Task: estimate the DFT-PBEsol result for the (11-20) surface plane of TaSi3C4 [P3m1, trigonal] (6.3 Å film).
Answer: calculated band gap 0.49 eV

Q: What does hybrid DFT (HSE06) give for an atomically thin sheet of MgMnZn2Cl8?
A: The calculated band gap is 4.87 eV.

Q: What does DFT-PBEsol give for the (100) surface plane of NbSiAs [P4/nmm, tetragonal] (7.0 Å film)?
A: The calculated band gap is 0.00 eV.
As measured, bulk NbSiAs (P4/nmm) has a band gap of 0 eV (a metal, no gap).

Q: What does DFT-PBE give for the (001) surface plane of karrooite (magnesium dititanate) (10.1 Å film)?
A: The calculated band gap is 2.18 eV.
In the lab, bulk MgTi2O5 (pseudobrookite, Cmcm) shows a band gap of 3.4 eV.

Task: estimate the hybrid DFT (HSE06) result for the (10-10) surface plane of wurtzite indium mononitride [P6_3mc, hexagonal] (9.2 Å film).
Answer: calculated band gap 1.03 eV
In experiments on bulk InN (P63mc), the band gap is 0.7 eV (approximate).

Task: estimate the hybrid DFT (HSE06) result for an atomically thin sheet of H2MgO2.
Answer: calculated band gap 4.67 eV

Q: What does HSE06@PBE give for the (110) surface plane of thortveitite-type magnesium diarsenate [C2/m, monoclinic] (15.5 Å film) (remark: doubtful: differences from other cells or methods may come from unequal k-meshes, smearings or other settings)?
A: The calculated band gap is 5.02 eV.

Task: estimate the HSE06@PBE result for CdZnS2 [R3m].
Answer: calculated band gap 2.23 eV

Q: What does DFT-PBEsol give for the (11-20) surface plane of Pb5S3SeTe [R3m, rhombohedral] (4.3 Å film)?
A: The calculated band gap is 1.55 eV.

Task: estimate the r2SCAN+rVV10 result for the (010) surface plane of Ta2O5 (ditantalum pentoxide) [Cmmm, orthorhombic] (6.5 Å film).
Answer: calculated band gap 2.42 eV
Experimentally, bulk Ta2O5 (phase not stated) has a band gap of 3.9 eV.

Q: What does PBEsol+U give for the (100) surface of ZnAs [Pbca] (8.6 Å film)?
A: The calculated band gap is 0.81 eV.
Experiment gives bulk ZnAs (Pbca) a band gap of 0.9 eV (diffuse reflectance).

Q: What does DFT-PBEsol give for a thin film exposing the (100) face of SnO2 (tin(IV) oxide) (about 12 Å thick)?
A: The calculated band gap is 1.47 eV.

Task: estimate the PBE0 result for c-boron nitride.
Answer: calculated band gap 6.55 eV
When it is measured, the band gap is 6.4 eV (cubic).

Task: estimate the DFT (r2SCAN) result for MgLa6Pb [P1, triclinic].
Answer: calculated band gap 0.00 eV

Q: What does DFT (r2SCAN) give for In3AlN4 [Cm, monoclinic]?
A: The calculated band gap is 0.90 eV.

Q: What does PBE+D3(BJ) give for an atomically thin sheet of As2S3 (arsenious sulfide) [P2_1/c, monoclinic] (1 layer)?
A: The calculated band gap is 1.98 eV.
When bulk As2S3 (monoclinic, P21/c) is measured, the band gap is 2.5 eV.